When an interstitial hydrogen atom in InRh5Hf2 (Pbam, No. 55) is calculated with r²SCAN, the binding energy of an extra hydrogen atom to the host lattice is 0.15 eV, the volume occupied by a single inserted H atom is 3.0 Å3 and the M_tot(host cell + one H atom) − M_tot(host cell) is 0.00 μ_B. We ran r²SCAN on InAu2Ba2 (C2/c, No. 15) and found that its mean atomic volume is 30.6 A^3/atom. We ran r²SCAN on MgLaSrSbO6 (Pc, No. 7) and found that its calculated direct band gap is 4.55 eV. When Sn8Pd40Y7Lu (I4/mmm, No. 139) (no spin) is calculated with r²SCAN, the ΔH_f is -0.72 eV atom⁻¹. We ran r²SCAN on a (001) slab of RuHf7O16 (P1, No. 1) (remark: may be polar) and found that its specific surface energy is 1.40 J/m2. In the lab, AlYO3 (P63/mmc) shows a volume of 12.34 Å³/atom (diffraction). When YAP (AlYO3) is calculated with r2SCAN0, the mean atomic volume is 10.0 A^3/atom. We ran r²SCAN on La4NiSi5O18 (Pm) and found that its mean atomic volume is 14.2 A^3/atom. When the (001) surface of SrNiAl4 (Pmma) (no spin) is calculated with r²SCAN, the work function Φ is 2.71 eV. When SrTeO4 (Pbcn) is calculated with r2SCAN+rVV10, the ρ is 5.08 g/cm³, the E_compound − E_competing phases is -91 meV atom⁻¹ and the cohesive energy per atom is 4.65 eV atom⁻¹. We ran HSE on CsAgTe3 (C2/c) and found that its calculated direct band gap is 1.34 eV and its calculated E_g (with SOC) is 0.84 eV. When a (12-32) slab of Ir3Ti2Li (P-3m1, No. 164) is calculated with r²SCAN, the work function Φ is 3.95 eV. We ran r2SCAN+rVV10 on AuCu2AsTe4 (I-42m, No. 121) and found that its ΔH_f is 0.00 eV atom⁻¹.